Q: What does Stillinger-Weber (force field) give for Hg5Se4Te [I-4m2] (-1% uniaxial strain along [001])?
A: The strain-induced change in total energy is 0.309 meV per atom and the uniaxial stress (tension positive) is -0.344 GPa.

Task: estimate the DFT (PBEsol) result for ordered Ba₀.₅Sr₀.₅Hf₀.₅Zr₀.₅O₃ [Pmmm, orthorhombic].
Answer: a-axis lattice constant 4.142 Å, unit cell dimension b 5.860 Å, unit-cell edge length c 5.863 Å, volumetric mass density 6.893 g/cc and mean nearest-neighbour distance 2.236 Å

Task: estimate the rev-vdW-DF2 result for Sn₆C₅Ge [P3m1, trigonal].
Answer: cell volume per atom 18.0 A^3/atom

Task: estimate the MACE-MPA-0 (machine-learned potential) result for Ca2TaTiO6 [Fm-3m] (remark: without LO-TO splitting).
Answer: ω_max(Γ) 801 cm-1

Q: What does DFT (PBE) give for 4H-carborundum?
A: The ⟨ε∞⟩ is 7.084.
In experiments on it, the electronic permittivity is 6.78 (4H, along c).

Q: What does SevenNet-0 (machine-learned potential) give for Fe3CoNi2 [C2/m]?
A: The shear modulus (VRH average) is 49.47 GPa, the Young's modulus (Voigt–Reuss–Hill average) is 133.3 GPa, the Poisson's ratio from the Hill-averaged bulk and shear moduli is 0.347, the longitudinal sound speed in the polycrystalline material is 5.018 km s⁻¹, the polycrystalline transverse sound velocity is 2.428 km s⁻¹ and the ΘD (elastic) is 361.6 K.

Task: estimate the DFT (PBE) result for TiSiO₄ (titanium orthosilicate) [Cmmm, orthorhombic] (+0.8% uniaxial strain parallel to [100]).
Answer: a-axis lattice constant 6.346 Å, unit cell dimension b 6.364 Å, unit-cell edge length c 2.796 Å, volumetric mass density 4.115 g/cc, mean nearest-neighbour distance 1.844 Å and min. Si–1NN distance 1.816 Å

Q: What does DFT (PBEsol) give for RuCo [P3m1, trigonal] (-2% biaxial strain parallel to (0001))?
A: The density of states N(E) averaged over approximately EF ± 0.2 eV is 1.086 states/eV per atom, the near-EF spin polarization is 1.57 %, the largest local magnetic moment (spin contribution) is 1.407 Bohr magnetons, the strain-induced change in total energy is 19.10 meV per atom and the average of the two in-plane principal stresses (tension taken as positive) is -13.32 GPa.

Task: estimate the SevenNet-0 (machine-learned potential) result for SnGe₄Si₇ [Cm, monoclinic].
Answer: cell volume per atom 22.6 A^3/atom

Q: What does PBE+D3(BJ) give for P₄Te₃ [R3̄m, rhombohedral]?
A: The cell volume per atom is 21.4 A^3/atom.

Task: estimate the r2SCAN meta-GGA result for FeCoNi2 [Pmmm].
Answer: magnetization M 1.53 Bohr magnetons per atom

Q: What does LDA (VWN) give for Pd₂MnPt₃Ni₂ [Cmmm, orthorhombic]?
A: The density of states N(E) averaged over approximately EF ± 0.2 eV is 1.442 states/eV per atom, the near-EF spin polarization is -15.07 % and the largest local magnetic moment (spin contribution) is 3.275 Bohr magnetons.

Q: What does DFT (PBE) give for Na₂YBiSb [P4/nmm, tetragonal]?
A: The density of states N(E) averaged over approximately EF ± 0.2 eV is 0.168 states/eV per atom.

Q: What does MACE-MPA-0 (machine-learned potential) give for ordered GeS₀.₅Te₀.₅ [P4/mmm, tetragonal]?
A: The enthalpy of formation is -0.09 eV atom⁻¹.

Q: What does PBE+D3 give for LaAlO3 [Imma] (-2% biaxial strain in the (001) plane)?
A: The direction-averaged hole mass mh (harmonic mean) is 0.989 m0.

Q: What does DFT (PBE) give for InS (indium(II) sulfide) [F4̄3m, cubic]?
A: The density of states N(E) averaged over approximately EF ± 0.2 eV is 0.585 states/eV per atom and the ⟨vF⟩ is 4.601 10⁵ m/s.

Task: estimate the r2SCAN meta-GGA result for Nb₅C₂N₃ [C2/m, monoclinic].
Answer: volumetric mass density 8.031 g/cc, mean nearest-neighbour distance 2.187 Å, a-axis lattice constant 9.937 Å, unit cell dimension b 4.419 Å, unit-cell edge length c 7.045 Å and lattice parameter β (conventional cell) 134.8 degrees

Q: What does DFT (PBE) give for In3Ga3As5Sb [Cm] (+2.25% uniaxial strain along [010], other dimensions held)?
A: The mean nearest-neighbour distance is 2.588 Å, the min. Sb–1NN distance is 2.681 Å and the d_max from Sb to its first coordination shell is 2.822 Å.

Task: estimate the DFT (PBEsol) result for ordered Ga₀.₅Al₀.₅As [P4̄m2, tetragonal] (remark: doubtful).
Answer: ⟨ε∞⟩ 11.78 and polarization-averaged long-wavelength refractive index 3.433

Task: estimate the DFT (PBE) result for a two-dimensional (2D) nanosheet of ordered Cd₀.₅Zn₀.₅Cl₂ (remark: doubtful).
Answer: direction-averaged hole mass mh (harmonic mean) 1.213 m0

Q: What does r²SCAN+rVV10 give for GaB₅N₃P₃ [Amm2, orthorhombic]?
A: The computed E_gap is 0.79 eV.

Task: estimate the DFT (PBE) result for SnSi5C6 [Cm] (-1% biaxial strain in the (001) plane).
Answer: d_max from C to its first coordination shell 2.128 Å and (001) out-of-plane strain 0.240 %

Task: estimate the DFT (PBE) result for AuAlMo2O8 [P2].
Answer: average Au-site bond length (6 nearest neighbors) 2.288 Å

Q: What does r2SCAN meta-GGA give for ordered In₀.₇₅Sc₀.₂₅N [Pc, monoclinic]?
A: The me* is 0.18 m0.

Task: estimate the SevenNet-l3i5 (machine-learned potential) result for a two-dimensional (2D) nanosheet of TiCl₃ (titanous chloride).
Answer: enthalpy of formation -1.64 eV atom⁻¹

Task: estimate the rev-vdW-DF2 result for cubic tungstic oxide (remark: without LO-TO splitting).
Answer: ω_max(Γ) 582 cm-1

Task: estimate the PET-OMAD-S (machine-learned potential) result for Zr₂HfTaGe₄ [Pmmm, orthorhombic] (+1% biaxial strain parallel to (010)).
Answer: cell volume per atom 18.2 A^3/atom

Task: estimate the r2SCAN meta-GGA result for η2-AlCu [C2/m] (+3% biaxial strain in the (001) plane).
Answer: d_max from Al to its first coordination shell 3.103 Å and (001) out-of-plane strain -1.753 %

Q: What does DFT (PBE) give for cubic lead titanium oxide [Pm3̄m, cubic]?
A: The cell volume per atom is 12.5 A^3/atom.
Experiment gives PbTiO3 (P4mm) a volume of 12.68 Å³/atom (298 K, diffraction).

Task: estimate the HSEsol result for CsCl-type cobalt monosilicide.
Answer: largest local magnetic moment (spin contribution) 1.010 Bohr magnetons

Q: What does DFT (PBEsol) give for MnO₂ (manganese(IV) oxide) [Fd3̄m, cubic]?
A: The enthalpy of formation is -1.72 eV atom⁻¹.
When MnO2 (phase not stated) is measured, the formation enthalpy is -519.7 kJ/mol (298 K).

Q: What does PET-OMat-S (machine-learned potential) give for Ag₇In₅ [Imm2, orthorhombic] (+0.8% uniaxial strain parallel to [100])?
A: The cell volume per atom is 20.5 A^3/atom.